DFT results

MnP-type vanadium monosulfide (+0.5% biaxial strain parallel to (001)) was studied in r²SCAN, where its atomic volume equals 13.6 Å³/atom. Experimentally, unstrained VS (Pnma) has a volume of 14.11 Å³/atom (diffraction).

ZnPb$_4$S$_4$Te [Imm2] was studied in LDA (remark: without LO-TO splitting), where its highest Γ-point phonon frequency equals 265 cm⁻¹.

InK$_2$Br$_5$ [C2] was studied in rMS-RPBEl, where its E$_f$ equals -1.34 eV atom⁻¹.

Within AM05, MgAu4Sn [F-43m] is found to have a DOS within ~0.4 eV of E$_F$ of 0.396 states/eV per atom.

Within GGA-PBEsol, AlWO$_4$ [C2/m] (+0.5% biaxial strain parallel to (010)) (remark: without LO-TO splitting) is found to have a highest Γ-point phonon frequency of 863 cm⁻¹.

Within HSE, AlIn$_6$As$_7$ [I$\bar{4}$m2] (using the In$_6$AlP$_7$ cell parameters) is found to have a calculated lowest direct bandgap of 1.260 eV.

Hf4InGeN2 [P-6m2] (on the lattice of Hf4InSnN2) was studied in HSE, where its calculated band gap equals 0.00 eV.

Within LAK, AlCuAu$_2$ [P4/mmm] is found to have an E$_f$ of -0.16 eV atom⁻¹.

Within r²SCAN0, rutile SnO2 [P42/mnm] (at 4.5 GPa) is found to have a calculated lowest direct bandgap of 4.609 eV. In the lab, SnO2 (rutile, P42/mnm) at ambient pressure shows a band gap of 3.7 eV (0 K).

NiAs-type magnesium selenide [P6$_3$/mmc] (-1.5% biaxial strain parallel to (0001)) was studied in AM05, where its strain energy equals 4.262 meV per atom and its average in-plane stress (σ$_{xx}$ + σ$_{yy}$)/2 (tensile > 0) equals -2.246 GPa.

AgCuAl4 [P4/mmm] was studied in rMGGAC, where its DOS within ~0.2 eV of E$_F$ equals 0.241 states/eV per atom.

Within AM05, PtCoSi$_4$ [P4/mmm] (remark: doubtful: the cell and its end members may not have kept one structure) is found to have a mixing energy relative to CoSi$_2$ and PtSi$_2$ in the Fm$\bar{3}$m structure of -13.67 meV per atom.

NbVSiGe [Pmm2] was studied in GGA-PBEsol, where its lowest zone-center optical phonon frequency (negative if imaginary) equals 157.7 cm⁻¹, its electron-phonon mass enhancement parameter λ equals 0.362 and its electronic MFP λ$_e$ (T = 300 K) equals 6.253 nm.

Al$_2$Ga$_3$Sb$_5$ [R3m] was studied in r²SCAN+rVV10, where its calculated lowest direct bandgap equals 0.631 eV. When Al0.4Ga0.6Sb (alloy, F-43m) is measured, the band gap is 1.16 eV (300 K, cast ingot, p-type 8.6e17 to 2.8e18 cm-3, optical).

Within PET-MAD-S 1.6+D3(BJ) (machine-learned potential), Ga$_3$InSe$_4$Te$_2$ [Cm] is found to have an E$_f$ of -0.58 eV atom⁻¹.

Within DD-RSH-CAM, strontium zinc oxide (SrZnO$_2$) [R$\bar{3}$m] (under an applied pressure of 12 GPa) is found to have a calculated band gap of 5.73 eV. Measurements on SrZnO2 (Pnma) find a band gap of 3.95 eV (nanostructure, optical absorption edge).

Within r²SCAN, TiAg$_2$Cs$_2$Te$_4$ [C222] is found to have a lowest zone-center optical phonon frequency (negative if imaginary) of 31.20 cm⁻¹, a mean electronic dielectric constant ε$_∞$ of 5.792 and a static refractive index n(0) averaged over directions of 2.407.

Within r²SCAN, Mg2Sc6N [Fm-3m] (remark: doubtful) is found to have a room-temperature resistivity of 65.9 μΩ-cm.

Within evGW@r²SCAN, rock-salt lead selenide [Fm$\bar{3}$m] (+4.5% [110]/[001] shear strain) is found to have a calculated band gap of 0.51 eV. Measurements on unstrained PbSe (Fm-3m) find a band gap of 0.28 eV (direct).

Ga$_4$NAs$_2$Sb [I$\bar{4}$2m] (under an applied pressure of 1 GPa) was studied in LDA, where its calculated lowest direct bandgap equals 0.417 eV.

Within r²SCAN+D3(BJ), SnZnSe2 [R3m] (at 2 GPa) is found to have a lattice constant a of 3.916 Å, a c-axis lattice parameter of 23.06 Å, a mass per unit volume of 5.563 g/cc, an average nearest-neighbor distance of 2.526 Å, a smallest first-neighbour distance of zinc of 2.363 Å and a longest Zn–neighbour distance in the first coordination sphere of 2.363 Å.

Mg2NiAg [Fm-3m] was studied in BEEF-vdW, where its C44 equals 49.56 GPa and its Hill-averaged Poisson ratio equals 0.320.

In$_3$PAs$_2$ [Imm2] was studied in r²SCAN, where its E$_f$ equals -0.38 eV atom⁻¹.

Within LDA, KVBr5Cl [Imm2] (remark: doubtful: the cell and its end members may not have kept one structure) is found to have a mixing energy relative to KVCl$_6$ and KVBr$_6$ in the F$\bar{4}$3m structure of -16.80 meV per atom.